Nb4AuC2S (P-6m2) by DFT (r2SCAN) -> mean atomic volume 14.4 Å³ per atom
Rb2CrBr6 (Fm-3m) by r²SCAN+U+rVV10 -> mean atomic volume 30.3 Å³ per atom
Y5GaS5 (C2/m) by DFT (r2SCAN) -> mean atomic volume 24.2 Å³ per atom
Cu2ZnO3 (Pmmn) by DFT (r2SCAN) -> mean atomic volume 10.2 Å³ per atom
C2H8Co3O10S2 (P21/c) by r²SCAN+rVV10 -> mean atomic volume 9.2 Å³ per atom; vs measured: volume 9.55 Å³/atom (298 K, diffraction)
ordered AgIn0.5Ga0.5 (R-3m) by DFT (r2SCAN) -> mean atomic volume 18.9 Å³ per atom
Ag2RuBr4F2 (C2/m) by r²SCAN+rVV10 -> mean atomic volume 21.6 Å³ per atom
Mg5Au2Ge (Pbam) by DFT (r2SCAN) -> mean atomic volume 19.3 Å³ per atom